PBEsol run on InBN2 in P-4m2, +0.5% biaxial strain in the (001) plane finished: calculated min. direct gap = 0.791 eV
PBEsol run on CoOs3Al4 in Im-3m finished: volume = 13.0 Å3/atom
LDA+SOC run on NaAlGa in P4/nmm finished: density of electronic states g(E) within roughly 0.2 eV on either side of the Fermi level = 0.381 states/eV per atom
MACE-MPA-0 (machine-learned potential) run on Nb2CAs MAX phase finished: volume = 14.6 Å3/atom
non-SCC DFTB (tight binding) run on w-boron nitride, +2.25% shear strain between [11-20] and [0001] finished: me* = 0.71 m_0
PBEsol run on HfNbB2 in R-3m finished: volume = 12.8 Å3/atom
SevenNet-l3i5 (machine-learned potential) run on antifluorite magnesium silicide finished: lowest Γ-point phonon frequency excluding acoustic modes (imaginary reported as negative) = 192.5 1/cm
PET-OMAD-S (machine-learned potential) run on IrO2 in P42/mnm, at 3 GPa (remark: without LO-TO splitting) finished: maximum zone-center phonon frequency (no LO-TO splitting) = 791 1/cm; vs lab value: IrO2 (rutile, P42/mnm) at ambient pressure: highest zone-centre phonon 752 cm⁻¹ (Raman scattering)